- In2 Pt1 (Fm-3m), biaxially strained by +2.4% in the (111) plane, cell otherwise fixed: HSE06 hybrid DFT (remark: without LO-TO splitting) highest zone-center phonon frequency 126 cm⁻¹
- Au2 In2 Mg2 Sc1 Zr1 (P-4m2): PET-OMat-S (machine-learned potential) (remark: without LO-TO splitting) highest zone-center phonon frequency 235 cm⁻¹
- ScTaO4 (C2/c): DFT (PBEsol) (remark: without LO-TO splitting) highest zone-center phonon frequency 804 cm⁻¹
- VPd2Pt (P4/mmm), -2.4% biaxial strain in the (100) plane, other dimensions held: DFT (PBEsol) (remark: without LO-TO splitting) highest zone-center phonon frequency 248 cm⁻¹
- AlB2-type CaSi2: MACE-MPA-0 (machine-learned potential) (remark: without LO-TO splitting) highest zone-center phonon frequency 364 cm⁻¹ [experimental value: CaSi2 (layered Zintl phase, R-3m): highest zone-centre phonon = 415 cm⁻¹ (powder, Raman spectroscopy)]
- Rb2HfClBr5 (I4mm): DFT (PBEsol) (remark: without LO-TO splitting) highest zone-center phonon frequency 291 cm⁻¹
- LiNbO3-type ZnGeO3 (R3c), +2% uniaxial strain along [11-20], other dimensions held: r2SCAN meta-GGA (remark: without LO-TO splitting) highest zone-center phonon frequency 726 cm⁻¹
- PbB2GeO6 (R-3), on the lattice of CaB2GeO6: r2SCAN meta-GGA (remark: without LO-TO splitting) highest zone-center phonon frequency 1323 cm⁻¹
- CaBiO2I (I4mm): DFT (PBEsol) (remark: without LO-TO splitting) highest zone-center phonon frequency 441 cm⁻¹
- Cl2 F1 O1 P1 (P2_1/c), at 8 gigapascals: MACE-MPA-0+D3(BJ) (machine-learned potential) (remark: without LO-TO splitting) highest zone-center phonon frequency 1276 cm⁻¹
- stannite Cu2HgGeS4, [110] axis strained uniaxially by -2.25%: DFT-LDA (remark: without LO-TO splitting) highest zone-center phonon frequency 380 cm⁻¹
- C2 Nb3 V1 Zn2 (P3m1): DFT (PBEsol) (remark: without LO-TO splitting) highest zone-center phonon frequency 687 cm⁻¹
- Tl2In3P3S3 (Pm): r2SCAN meta-GGA (remark: without LO-TO splitting) highest zone-center phonon frequency 353 cm⁻¹
- tetragonal FeSi2, biaxially strained by -0.8% in the (001) plane: HSE06 hybrid DFT (remark: without LO-TO splitting) highest zone-center phonon frequency 581 cm⁻¹
- Na4RaP2 (R-3m): HSE06 hybrid DFT (remark: without LO-TO splitting) highest zone-center phonon frequency 240 cm⁻¹
- Mg1 Ta1 Ti1 (P4/nmm): MACE-MPA-0 (machine-learned potential) (remark: without LO-TO splitting) highest zone-center phonon frequency 219 cm⁻¹
- PbSi3Ge4 (P3m1): r2SCAN meta-GGA (remark: without LO-TO splitting) highest zone-center phonon frequency 446 cm⁻¹
- Bi2 Ca1 O6 Sn1 (R3): MACE-MPA-0 (machine-learned potential) (remark: without LO-TO splitting) highest zone-center phonon frequency 547 cm⁻¹
- Ag1 Lu1 S1 Se1 (R-3m): MACE-MPA-0 (machine-learned potential) (remark: without LO-TO splitting) highest zone-center phonon frequency 269 cm⁻¹
- Hf2Ge (I4/mcm), +0.5% uniaxial strain along [110]: HSE06 hybrid DFT (remark: without LO-TO splitting) highest zone-center phonon frequency 252 cm⁻¹
- Ag1 Ni2 Pd1 Sn2 (Cmmm): HSE06 hybrid DFT (remark: without LO-TO splitting) highest zone-center phonon frequency 246 cm⁻¹
- CuNb2Sb3 (P-4m2): vdW-DF2 (remark: without LO-TO splitting) highest zone-center phonon frequency 190 cm⁻¹
- ordered CdS0.75Te0.25 (P3m1): Stillinger-Weber (force field) (remark: without LO-TO splitting) highest zone-center phonon frequency 369 cm⁻¹
- Au1 In2 Ti1 (P4/mmm), [001] axis strained uniaxially by -1.2%: DFT (PBEsol) (remark: without LO-TO splitting) highest zone-center phonon frequency 229 cm⁻¹
- Ag3 La4 Zn1 (P4/mmm), at 4 gigapascals: r2SCAN meta-GGA (remark: without LO-TO splitting) highest zone-center phonon frequency 131 cm⁻¹
- Zr4ZnC2Sb (P-6m2): MACE-MPA-0 (machine-learned potential) (remark: without LO-TO splitting) highest zone-center phonon frequency 456 cm⁻¹
- Cu1 Rh1 Sc1 Si2 (I-4m2): DFT (PBEsol) (remark: without LO-TO splitting) highest zone-center phonon frequency 495 cm⁻¹
- Ge1 Nb1 Si7 W3 (P4mm): PET-MAD-S 1.6 (machine-learned potential) (remark: without LO-TO splitting) highest zone-center phonon frequency 447 cm⁻¹
- Ti2CrN (R-3m), on the lattice of Zr2CrN: HSE06 hybrid DFT (remark: without LO-TO splitting) highest zone-center phonon frequency 454 cm⁻¹
- ordered Ba0.8Sr0.2Te (I4/mmm): r2SCAN meta-GGA (remark: without LO-TO splitting) highest zone-center phonon frequency 131 cm⁻¹
- HfTi3S3Se5 (P3m1): HSE06+D3(BJ) (remark: without LO-TO splitting) highest zone-center phonon frequency 380 cm⁻¹
- ordered Sc0.5In0.5N (I4_1/amd): DFT-LDA (remark: without LO-TO splitting) highest zone-center phonon frequency 520 cm⁻¹